DFT results

CuRhAl₃ in P3m1 by PBEsol+DMFT → calculated band gap 0.0 eV
ZrCu₃ in P6₃/mmc, (0001) facet, 8.4 Å thick by HISS → calculated band gap 0.0 eV
Ta₂VO₆ in P4₂/mnm, (100) facet, 7.1 Å thick by HSE06 hybrid DFT (remark: not the ground state) → calculated band gap 1.3 eV
Pb₄GeSe₅ in I4 by HSEsol → calculated band gap 0.9 eV [measured: Pb4GeSe5 (alloy, Fm-3m): band gap 0.35 eV (300 K)]
MgBe₂P₂ in P3̄m1, (101̄1) facet, 14.0 Å thick by HSEsol → calculated band gap 1.5 eV
Pd₃Au₃Ag in P6₃/m, (101̄0) facet, 12.9 Å thick by AM05 → calculated band gap 0.0 eV
ordered Hf₀.₅Zr₂.₅In₂ in P4/mmm by WC → calculated band gap 0.0 eV
BaPt₂Zn₄, thin (100)-oriented layer, with a thickness of about 8 Å, orientation given in the ordered crystal's own axes by DFT (PBEsol) → calculated band gap 0.0 eV
Ba₂AgO₄ in I4/mmm, (001) facet, 6.4 Å thick by HSE12s → calculated band gap 0.0 eV
RaN₂ in C2/c, (010) facet, 4.5 Å thick by r2SCAN meta-GGA → calculated band gap 0.0 eV
Ga2NAs in R3m, (11-20) surface, 7.2 Å film by DFT-LDA → calculated band gap 0.5 eV
P₄N₆O in Pnnm, (010) facet, 3.4 Å thick by HSE06 hybrid DFT → calculated band gap 2.1 eV
IrCo5 in P-62m, (10-10) surface, 7.5 Å film by HSE06 hybrid DFT → calculated band gap 0.0 eV
ZrOsAs in P6̄2m by r²SCAN+SOC → calculated band gap 0.0 eV [measured: band gap 0 eV (C22 (Fe2P type), a metal, no gap)]
CuSnSb in P3m1, (112̄0) facet, 8.1 Å thick by DFT (PBEsol) → calculated band gap 0.0 eV
TlSe-type InGaSe2 in I4/mcm by SCAN → calculated band gap 0.0 eV
In₈Al₄P₆Sb₃As₃ in Cm by HSE12s+SOC → calculated band gap 0.5 eV
Si2C in I-4m2, (100) surface, 6.5 Å film by HSE06 hybrid DFT → calculated band gap 0.0 eV
tricalcium aluminate (Ca₃Al₂O₆) in I4/mmm, (101) facet, 3.6 Å thick by HISS → calculated band gap 5.3 eV
HfPd₅In₄ in P4/mmm by HSE06 hybrid DFT → calculated band gap 0.0 eV
GdSi, (010) film, about 8 Å thick, with Ti for the outermost Gd by HISS → calculated band gap 0.0 eV
In₃Bi₃Se₃S₅ in P1 by r2SCAN meta-GGA → calculated band gap 0.0 eV
Sc₂BiTe in C2/m by HISS+SOC → calculated band gap 0.0 eV
V₄SnC₂Se in P6̄m2 by rev-vdW-DF2 → calculated band gap 0.0 eV
MoPt₃Pd₃, thin (0001)-oriented layer, ca. 9 Å thick, in the ordered crystal's own setting, outermost Pd sites occupied by Au by DFT (PBEsol) → calculated band gap 0.0 eV
Ba₂SrPbO₅ in P4̄2m by B3LYP → calculated band gap 2.1 eV
BaY₃Ru in Pmma by HSE06 hybrid DFT → calculated band gap 0.0 eV
TiHfTaSe6 in Cm, sheet, 1 layer by TASK → calculated band gap 0.0 eV
Y₃CuO in Cmcm, (100) facet, 5.3 Å thick by r2SCAN meta-GGA → calculated band gap 0.0 eV
YPb₃ in Pm3̄m by DFT (PBEsol) → calculated band gap 0.0 eV [measured: band gap 0 eV (L1_2, a metal, no gap)]
WAlO4 in Cmmm, (100) surface, 6.3 Å film by DFT (PBEsol) → calculated band gap 0.0 eV
Hf₃Zr₂S₆Se₄ in Cm by HSE06+D3(BJ) → calculated band gap 1.4 eV